| formula | symmetry | functional | remark | E_f [eV per atom] | lab value |
|---|---|---|---|---|---|
| cubic RuCu₂Al | Fm3̄m | PET-OMAD-S (machine-learned potential) | - | -0.04 | - |
| tetragonal TiSiN | I4̄m2 | PBEsol | - | -0.70 | - |
| hexagonal Li₂CuSb | P6₃/mmc | optB88-vdW | - | -0.43 | - |
| zinc-blende CdTe | F-43m | MACE-MPA-0 (machine-learned potential) | - | -0.49 | formation enthalpy -100.4 kJ/mol (experimental value from handbooks) |
| trigonal CdZnS₂ | P3m1 | r²SCAN | - | -0.85 | - |
| hexagonal CaGa₂ | P6₃/mmc | PBE | - | -0.52 | formation enthalpy -116 kJ/mol, or -0.402 eV per atom (give or take 0.05, at 298 K, by liquid-gallium solution calorimetry) |
| tetragonal OsSe₂ | P4₂/mnm | PBE | doubtful: it includes the strain energy of another functional's geometry | 0.07 | OsSe2 (cubic, Pa-3): formation enthalpy -120.1 kJ/mol, or -0.4149 eV/atom (298 K) |
| stishovite (SiO2) | P42/mnm | MACE-MPA-0 (machine-learned potential) | - | -2.78 | formation enthalpy -874.4 kJ/mol (stishovite, 298 K) |